First-principles data

DFT-LDA run on HfZrS4 (C2/m) finished: calculated smallest direct gap = 0.589 eV
PBE+D3(BJ) run on Si3N4, (0001) film, about 7 Å thick finished: calculated smallest direct gap = 1.951 eV
DFT (PBEsol) run on YSc2InN4 (I-4m2) finished: calculated smallest direct gap = 0.684 eV
PBEsol+D3 run on ILiO4 (I4_1/a, #88), 2D form, 5L finished: calculated smallest direct gap = 1.167 eV
DFT-LDA run on antifluorite Li2Se (Fm-3m), (111) surface, 10.3 Å film finished: calculated smallest direct gap = 3.204 eV
PBE0@PBE run on Mg3SSe2 (P3m1, #156) finished: calculated smallest direct gap = 4.341 eV
revTPSS run on InN (F-43m), (110) surface, 10.6 Å film finished: calculated smallest direct gap = 0.460 eV; vs observed: bulk InN (zincblende, F-43m): band gap = 0.61 eV (direct)
HSE06@PBE run on PtSSi (P2_13, #198), (001)-oriented surface, slab thickness = 11.7 Å finished: calculated smallest direct gap = 1.271 eV
HSE06@PBE run on Pb4SSe2Te (Cm, #8), 2D form, number of layers: 1 finished: calculated smallest direct gap = 1.556 eV
HSE06@PBE run on alpha-cristobalite SiO2 (P41212), (001) surface, 8.9 Å film finished: calculated smallest direct gap = 5.506 eV; vs observed: bulk SiO2 (P42/mnm): optical gap = 8.75 eV (single crystal, 290 K, optical absorption threshold)
MS2 run on MgO (Fm-3m), (110) surface, 12.0 Å film finished: calculated smallest direct gap = 2.286 eV; vs observed: bulk MgO (magnesia, Fm-3m): band gap = 7.8 eV
r2SCAN+D3(BJ) run on HgMg3S2Se2 (P3m1), (11-20) surface, 4.1 Å film finished: calculated smallest direct gap = 2.964 eV